Calculations on Cu<sub>3</sub>BaO<sub>4</sub> [Cmmm] (-1.5% [100] uniaxial strain) with GGA-PBEsol (remark: doubtful) yield a maximum site-projected spin moment of 0.177 Bohr magnetons and an E(ε) − E(0) of 2.114 meV per atom.
Calculations on MnMgSe<sub>2</sub> [P-4m2] (pressurized to 6 GPa) with TPSSh yield a maximum site-projected spin moment of 4.371 Bohr magnetons.
With r²SCAN, we obtain for CuFeBa<sub>2</sub>O<sub>4</sub> [C2/m] (pressurized to 4.5 GPa) a maximum site-projected spin moment of 2.528 Bohr magnetons.
With r²SCAN, we obtain for VMgO<sub>3</sub> [Cmcm] ((100) biaxial strain, ε<sub>∥</sub> = +2.4%, ε<sub>⊥</sub> = 0) a maximum site-projected spin moment of 1.036 Bohr magnetons, an E(ε) − E(0) of 13.89 meV per atom and a direction-averaged in-plane stress σ<sub>ip</sub> (positive for tension) of 6.710 GPa.
With r²SCAN, we obtain for Co2PtNi [Amm2] (-4.5% biaxial strain in the (100) plane) a maximum site-projected spin moment of 1.983 Bohr magnetons.
With DFT-LDA, we obtain for Ga<sub>2</sub>Cr<sub>2</sub>SeS<sub>5</sub> [Cm] (ferromagnetically ordered) a maximum site-projected spin moment of 2.654 Bohr magnetons.
With r²SCAN, we obtain for In<sub>2</sub>HoO<sub>4</sub>Cl [P4/mmm] (same cell size and shape as HoBi<sub>2</sub>O<sub>4</sub>Cl) a maximum site-projected spin moment of 3.892 Bohr magnetons.
Calculations on Mg5PrY2 [I4/mmm] with GGA-PBEsol yield a maximum site-projected spin moment of 2.099 Bohr magnetons.
With HSE, we obtain for RhCuF<sub>6</sub> [P-31c] a maximum site-projected spin moment of 1.093 Bohr magnetons.
Calculations on ReF6 [P-31m] with B1WC yield a maximum site-projected spin moment of 0.785 Bohr magnetons.
Calculations on molysite (ferric chloride) [R-3] with HISS (remark: not the ground state) yield a maximum site-projected spin moment of 4.228 Bohr magnetons. Measurements on it find an ordered moment of 4.3 μB (for Fe, 4.2 K, neutron diffraction).
Calculations on RuAc<sub>2</sub>NaSe<sub>6</sub> [Fm-3m] with MS1 (remark: not the ground state) yield a maximum site-projected spin moment of 1.334 Bohr magnetons.